Simulation summary

[DFT-PBEsol] rhombohedral Ge4Te3Se (space group R3m) (remark: doubtful: the k-mesh, or the interpolation on it, may be too coarse): mean linear thermal expansivity at 300 K = 15.29 ppm/K
[DFT-PBEsol] trigonal In2GaSb3 (space group P3m1): lowest optical-branch frequency at the BZ center (negative for an imaginary mode) = 23.01 cm^-1
[r²SCAN+rVV10] HfTiSe2Te2 (space group Pm): volume = 26.4 A^3/atom
[PET-MAD-S 1.6 (machine-learned potential)] B20 PdAl: volume = 14.4 A^3/atom
[DFT-HSE06] tetragonal MgZn2O3 (space group I-4m2), P = 5 GPa: theoretical band gap = 3.27 eV; vs expt.: MgZn2O3 (alloy, P63mc): band gap = 3.99 eV (film, optical transmission)
[DD-RSH-CAM] orthorhombic HfPbGe2O8 (space group Pmmm), same cell size and shape as HfSnGe2O8: theoretical lowest direct band-gap energy E_dir = 3.819 eV
[r²SCAN+rVV10] rhombohedral VSn2S6 (space group R-3): N(E) within ~0.2 eV of EF = 0.360 states/eV per atom
[DFT-r2SCAN] SrCu2Al (space group P63/mmc): volume = 21.2 A^3/atom
[DFT-PBEsol] orthorhombic BaSrPd2Ga2Sn4 (space group Amm2): θD from the mean sound velocity = 225.8 K
[rev-vdW-DF2] h-BN (space group P63/mmc), +1.2% uniaxial strain along [1-100]: volume = 9.0 A^3/atom; vs expt.: unstrained BN (P63/mmc): volume = 9.04 Å³/atom (diffraction)
[PBE0] Li4S3OH4 (space group Pm): maximum phonon frequency at Γ (simulation cell) = 3778 cm^-1
[DFT-PBEsol] LiCa2AgF6 (space group R3): theoretical lowest direct band-gap energy E_dir = 3.171 eV
[DFT-HSE06] GaAs2 (space group Pa-3): theoretical band gap = 0.00 eV
[PET-OMat-S (machine-learned potential)] cubic Mg6GeO8 (space group Fm-3m): volume = 10.2 A^3/atom
[PET-OMAD-S (machine-learned potential)] Sr2MgPbS4 (space group P2/m): volume = 24.2 A^3/atom
[LC-ωPBE] trigonal AlBP2 (space group P3m1), P = 10 GPa (remark: doubtful: the step to a band edge, which was taken from another method's bands, may not hold here): theoretical band gap = 5.19 eV